Computed values

## cubic magnesium stannide
B3LYP results
unit-cell edge length a: 6.804 angstrom
experiment: a = 6.765 Å (300 K)

## brucite (magnesium hydroxide)
PBE0 results
unit-cell edge length a: 3.150 angstrom
c: 4.777 angstrom
experiment: a = 3.148, c = 4.769 Å (brucite)

## B1 zirconium nitride
LDA results
C33: 622 GPa
C44: 126 GPa
C66: 126 GPa
experiment: C44 = 138 GPa (295 K, neutron scattering)

## TlCuSe2 (space group I-42d)
revPBE+D3 results
unit-cell edge length a: 5.860 angstrom
c: 11.769 angstrom
experiment: a = 5.844, c = 11.623 Å (diffraction)

## RbCoF3 (space group Pm-3m)
BEEF-vdW results
computed E_g: 1.0 eV

## cubic RbBH4 (space group F-43m)
vdW-DF-cx results
V/N: 14 Å3/atom

## PrPt2 (space group Fd-3m)
MS2 results
ΔE_f: -1.0 eV per atom

## Li2SO4·H2O (space group P21), based on the r2SCAN crystal structure
r²SCAN with independent particles and HSE06's gap results
high-frequency dielectric constant: 2.25

## pyrite-type manganese disulfide
rev-vdW-DF2 results
C33: 357 GPa
C44: 79.3 GPa
C66: 79.3 GPa

## Ca3Al2Si3O12 (space group Ia-3d)
LDA results
K_0: 177 GPa
experiment: bulk modulus = 169 GPa (garnet, adiabatic)

## rock-salt europium sulfide
HSEsol results
characteristic Debye temperature Θ: 286 K
experiment: Debye temperature = 262 K (cubic)

## Ba2HgS5 (space group Pnma), cell and ions relaxed in r2SCAN+rVV10
B3LYP results
computed E_g: 3.1 eV

## CsTi3Bi5 (space group P6/mmm)
BEEF-vdW results
unit-cell edge length a: 5.862 angstrom
c: 10.003 angstrom

## Co2VGa (space group Fm-3m)
revTPSS results
V/N: 12 Å3/atom
experiment: volume = 12.08 Å³/atom (diffraction)

## EuVO4 (space group I41/amd)
r²SCANh results
computed lowest direct bandgap: 2.28 eV

## fluorite calcium fluoride
revTPSS results
C33: 159 GPa
C44: 33.0 GPa
C66: 33.0 GPa
experiment: C44 = 33.8 GPa (single crystal, 295.5 K), C66 = 33.8 GPa (fluorite, single crystal)

## halite (sodium chloride)
HSE results
G_iso: 15.3 GPa
isotropic Young's modulus: 38.1 GPa
ν_iso: 0.246
C11: 50.7 GPa
C12: 12.1 GPa
C13: 12.1 GPa
experiment: shear modulus = 14.7 GPa, Young's modulus = 40.1 GPa, Poisson's ratio = 0.25 (cubic, polycrystal, 293 K), C11 = 48.7 GPa (halite, single crystal), C12 = 12.88 GPa (NaCl type, single crystal, 300 K)

## palmierite-type strontium phosphate
r²SCAN+D4 results
ΔE_f: -3.2 eV per atom
experiment: formation enthalpy = -4129 kJ/mol (298 K)

## barium gadolinium niobate (Ba2GdNbO6) (space group I4/m)
revPBE results
high-frequency dielectric constant: 4.92

## CdI2-type magnesium iodide
HSE results
computed E_g: 4.6 eV

## CsBiGeS4 (space group P21/c)
rVV10 results
computed lowest direct bandgap: 1.78 eV

## Tl2Cu2SnS4 (space group Ibam), based on the r2SCAN crystal structure
DD-RSH-CAM results
remark: without spin–orbit coupling, which may invert its bands
computed E_g: 1.4 eV
experiment: band gap = 1.4 eV (powder)

## TaFe2 (space group P63/mmc)
MS2 results
ΔE_f: -0.2 eV per atom
experiment: formation enthalpy = -13.8 kcal/mol (298 K)

## corundum-type rhodium(III) oxide
r²SCANh results
computed lowest direct bandgap: 2.20 eV
experiment: Rh2O3 (III, Pbca): band gap = 1.2 eV

## wurtzite-stannite Cu2CdGeS4 (space group Pmn21)
r²SCAN+D4 results
unit-cell edge length a: 7.667 angstrom
b-axis lattice constant: 6.506 angstrom
c: 6.269 angstrom
experiment: a = 7.705 Å (powder X-ray diffraction, on the paper's own axes)

## lithium zinc phosphate (LiZnPO4) (space group Cc)
revPBE+D3 results
unit-cell edge length a: 17.325 angstrom
b-axis lattice constant: 9.734 angstrom
c: 16.975 angstrom
β: 111.37 °

## orthorhombic antimony selenide (space group Pnma)
r²SCAN results
V/N: 29 Å3/atom
experiment: volume = 26.92 Å³/atom (diffraction)

## cubic boron arsenide (space group F-43m)
HSE results
V/N: 14 Å3/atom
experiment: volume = 13.63 Å³/atom (diffraction)

## CoPt3 (space group Pm-3m)
LAK results
unit-cell edge length a: 3.936 angstrom
experiment: a = 3.831 Å (Cu3Au (L1_2) type, ordered at 700 C)

## cotunnite-type strontium hydride
vdW-DF2 results
ΔE_f: -0.7 eV per atom
experiment: formation enthalpy = -180 kJ/mol (orthorhombic)

## DyCuGe (space group P63mc)
BEEF-vdW results
unit-cell edge length a: 4.288 angstrom
c: 7.235 angstrom
experiment: a = 4.231, c = 7.179 Å (polycrystal, 300 K, powder XRD)

## rhombohedral perovskite cesium germanium chloride
r²SCAN+D3 results
V/N: 31 Å3/atom